{"compound": "AgAu2Ga", "space_group": "Pmmn, No. 59", "method": "r2SCAN", "V/N [Å³ per atom]": 17.2}
{"compound": "LaTiVO6", "space_group": "Cm", "method": "r2SCAN", "theoretical direct gap E_g^dir [eV]": 2.41}
{"compound": "Ba2LaSnTe2", "space_group": "P-3m1, No. 164", "method": "r2SCAN", "E_form [eV per atom]": -1.45}
{"compound": "Co6Sb5Sc2Sn2V5", "space_group": "I-4m2, No. 119", "method": "r2SCAN", "V/N [Å³ per atom]": 17.4}
{"compound": "HfRu2Te6", "space_group": "Pm, No. 6", "method": "r²SCAN+rVV10", "V/N [Å³ per atom]": 25.3}
{"compound": "Mo2N3Sc", "space_group": "C2/c, No. 15", "method": "r2SCAN", "magnetic moment [Bohr magnetons per atom]": 0.00}
{"compound": "CuN3Si2", "space_group": "Cmc2_1, No. 36", "method": "r2SCAN", "crystal density [g/cm^3]": 4.52, "cohesive energy [eV per atom]": 5.46}
{"compound": "LiMnPo2", "space_group": "Pnnm", "method": "r2SCAN", "rigidity modulus [GPa]": 17, "E [GPa]": 43}
{"compound": "troilite FeS", "method": "HSE06", "theoretical direct gap E_g^dir [eV]": 2.32, "experimental value": "band gap = 0.04 eV (hexagonal troilite)"}
{"compound": "BaCu2O2", "space_group": "I4_1/amd, No. 141", "system": "(001) surface", "method": "r2SCAN", "surface energy [J/m²]": 0.77}
{"compound": "Mg2Te3Zn", "space_group": "Cmc2_1, No. 36", "method": "r2SCAN", "K_0 [GPa]": 41}
{"compound": "Ni2O3", "space_group": "Fddd, No. 70", "method": "a test of r²SCAN+U's magnetic order (no splitting calculated)", "remark": "not an altermagnet", "mean AM spin splitting at the HSE06 level [eV]": 0.000}